compound; space group; case; method; remark; V/N [A^3/atom]; measured
ordered In₀.₂Ga₀.₈P₀.₄As₀.₆; Imm2, no. 44; -1.5% equibiaxial strain in (001); DFT-HSE06; -; 22.5; -
Zr₂Ti₅C₃N₄; R3m, no. 160; -; PET-OMat-S (machine-learned potential); -; 10.7; -
ordered Mg₀.₂₅Cd₀.₇₅Te; Pmm2, no. 25; -; DFT-HSE06; -; 34.9; -
ordered WSi₁.₅Ge₀.₅; Amm2, no. 38; +2.4% [100] uniaxial strain; AM05; -; 13.9; -
antiperovskite Ba₃SnO; Pm3̄m, no. 221; -; rSCAN; -; 32.6; volume 32.34 Å³/atom (diffraction)
Fe6InSb; P4/mmm; +3.6% biaxial strain in the (001) plane; DFT-HSE06; doubtful; 15.0; -
MgCoGa; P4/nmm, no. 129; -; PET-OMat-S (machine-learned potential); -; 16.0; -
ordered Zn₀.₅Cd₀.₅Te; P4̄m2, no. 115; -; DFT-PBEsol; -; 31.0; -